Computed values

With MEAM (force field), we obtain for tetragonal Pd7V (space group I4/mmm, tetragonal) a mean atomic volume of 14.6 Å³/atom.

Calculations on orthorhombic Al2GaP3 (space group Imm2, orthorhombic) (at a pressure of 4 GPa) with vdW-DF3-opt2 yield a mean atomic volume of 19.7 Å³/atom.

Calculations on cubic Ni7Li (space group Fm-3m, cubic) with PET-OMat-S (machine-learned potential) yield a mean atomic volume of 10.7 Å³/atom.

With PET-OMat-S (machine-learned potential), we obtain for tetragonal GaHfAs (space group P4/nmm, tetragonal) a mean atomic volume of 19.1 Å³/atom.

With r²SCAN, we obtain for rhombohedral AlGaB2N4 (space group R3m, rhombohedral) (at a pressure of 9 GPa) a mean atomic volume of 8.1 Å³/atom.

With PET-MAD-S 1.6 (machine-learned potential), we obtain for tetragonal PbPt4 (space group I4/m, tetragonal) a mean atomic volume of 17.0 Å³/atom.

Calculations on rhombohedral NiO (nickel(II) oxide) (space group R-3m, rhombohedral) with HISS yield a mean atomic volume of 9.0 Å³/atom. Experiment gives NiO (Fm-3m) a volume of 9.08 Å³/atom (diffraction).

With HSE, we obtain for monoclinic CdAg2GeS3Se (space group Cm, monoclinic) a mean atomic volume of 24.0 Å³/atom.

Calculations on monoclinic Mn2CaSb2 (space group P21/m, monoclinic) with GGA-PBEsol yield a mean atomic volume of 20.8 Å³/atom.

Calculations on MgHfCu4 (space group F-43m) with HSE yield a mean atomic volume of 14.6 Å³/atom.

Calculations on Al4SiC4 (space group P63mc) with PET-OMat-S+D3(BJ) (machine-learned potential) yield a mean atomic volume of 11.1 Å³/atom. Measurements on it find a volume of 11.20 Å³/atom (298 K, diffraction).

Calculations on Au3Zn2Al (space group Cmmm) with SG4 yield a mean atomic volume of 15.5 Å³/atom.